Computed values

## Cr3 Sn1 (Pm-3n)
r²SCAN+rVV10 results
theoretical band gap Eg: 0.00 eV

## K2NaNbSe4, (100) film, about 12 Å thick (on the ordered crystal's own axes)
HISS+SOC results
theoretical band gap Eg: 2.74 eV

## Al1 Ga8 Pd6 (R-3), (10-11) surface plane, 11.7 Å film
HISS results
theoretical band gap Eg: 0.00 eV

## Ge2 Ni1 Ti1 (P4/nmm), (100) surface plane, 5.5 Å film
HSE03 results
theoretical band gap Eg: 0.00 eV

## Bi1 Ir1 O4 (P21/c), (001) surface plane, 3.7 Å film
HSE06 results
theoretical band gap Eg: 1.80 eV

## Ir2 Mg1 Ta1 (P4/mmm), (110) surface plane, 8.5 Å film
vdW-DF3-opt1 results
theoretical band gap Eg: 0.00 eV

## Ag7 Cu3 (Amm2)
HSE06 results
theoretical band gap Eg: 0.00 eV

## Ba1 Pd1 Sr2 (Cmcm)
HSE06 results
theoretical band gap Eg: 0.00 eV

## Ge1 Ir1 (Pnma), (110) surface plane, 7.5 Å film
PBEsol results
theoretical band gap Eg: 0.00 eV
experiment: bulk Ge1 Ir1 (Pnma): band gap = 0 eV (a metal, no gap)

## Co1 Ti3 (Imm2), (100) surface plane, 7.1 Å film
PBEsol results
theoretical band gap Eg: 0.00 eV
experiment: bulk Co1 Ti3 (phase not stated): band gap = 0 eV (a metal, no gap)

## Cr1 F8 Mn2 Sr1 (Cmmm), (100) surface plane, 3.5 Å film
HSEsol results
remark: not the ground state
theoretical band gap Eg: 0.65 eV

## Al1 As1 Ca2 Ge1 (P21/m), (010) surface plane, 4.2 Å film
HSEsol results
theoretical band gap Eg: 0.85 eV

## β-AgGaO2
optB86b-vdW results
theoretical band gap Eg: 0.33 eV
experiment: band gap = 2.18 eV (β, cristobalite structure)

## Ba2 F1 O3 Y1 (P4/nmm), (100) surface plane, 6.5 Å film
HSE06 results
theoretical band gap Eg: 3.38 eV

## C3 Ta1 Ti3 (Cmcm)
r²SCAN+SOC results
theoretical band gap Eg: 0.00 eV

## double perovskite Sr2CuOsO6, (100) surface plane, 5.3 Å film
HISS results
theoretical band gap Eg: 1.94 eV

## Ge1 O2 (Pnma), (100) surface plane, 4.8 Å film
GW (G₀W₀@r²SCAN) results
theoretical band gap Eg: 6.14 eV
experiment: bulk Ge1 O2 (rutile, P42/mnm): band gap = 4.68 eV (10 K, optical absorption)

## Br2 Cl4 Pt1 Ra1 (C2)
HSE06 results
theoretical band gap Eg: 2.50 eV

## In1 Se1 (P-1)
PBEsol+D3(BJ) results
theoretical band gap Eg: 0.92 eV
experiment: In1 Se1 (phase not stated): band gap = 1.2 eV (approximate)

## Cu4 Mn1 Sc5 (P4/mmm), (110) surface plane, 4.5 Å film
HISS results
theoretical band gap Eg: 0.00 eV

## Sb1 Sc1 Se2 Te1 (Cm), atomically thin sheet, 3 layers
LDA results
theoretical band gap Eg: 0.00 eV

## La2PTe (R3m), (11-20) surface, 8.5 Å film
HSE06 results
theoretical band gap Eg: 0.00 eV

## Au8 In1 Sn2 (C2/m), (001) surface plane, 19.3 Å film
HSE06 results
theoretical band gap Eg: 0.00 eV

## Hf2PtGa2 (C2/m), (100) surface, 9.0 Å film
HSE06 results
theoretical band gap Eg: 0.00 eV

## As1 Na6 O12 Rb3 Sb2 (I222)
r²SCAN results
theoretical band gap Eg: 3.34 eV

## At3 Cs1 K2 (P-3m1)
HSE06 results
theoretical band gap Eg: 3.86 eV

## CsCo2S2 (I4/mmm), (101) surface, 7.1 Å film
PBEsol results
theoretical band gap Eg: 0.00 eV

## CsSnBr3 (P4/mbm)
DD-r²SCANH results
theoretical band gap Eg: 1.38 eV

## Mg2YAu (Cmcm), (001) surface, 12.0 Å film
LDA results
theoretical band gap Eg: 0.00 eV

## ordered Mg0.5Zn0.5Sc2Se4 (F-43m)
rev-vdW-DF2 results
theoretical band gap Eg: 0.49 eV

## ilmenite-type MgGeO3 (R-3), (10-11) surface, 16.4 Å film
PBEsol results
theoretical band gap Eg: 2.53 eV
experiment: bulk MgGeO3 (Pbca): optical gap = 5.68 eV (polycrystal, 295 K, diffuse reflectance)

## La1 Nb2 O6 (C2/m), (110) surface plane, 11.0 Å film
HSE06 results
theoretical band gap Eg: 0.00 eV